- ordered AlAs0.8Sb0.2 in R3m, No. 160: PET-MAD-S 1.6 (machine-learned potential) volume 24 Å³/atom
- AlB2-type ScB2 in P6/mmm, No. 191, -1.5% uniaxial strain along [0001]: r2SCAN meta-GGA volume 10 Å³/atom; vs lab value: unstrained ScB2 (P6/mmm): volume 10.08 Å³/atom (diffraction)
- Zn3AuPd2 in P4/mmm, No. 123, at 10 GPa: PET-MAD-S 1.6 (machine-learned potential) volume 14 Å³/atom
- HfSiC2 in P63mc: PET-OMAD-S (machine-learned potential) volume 13 Å³/atom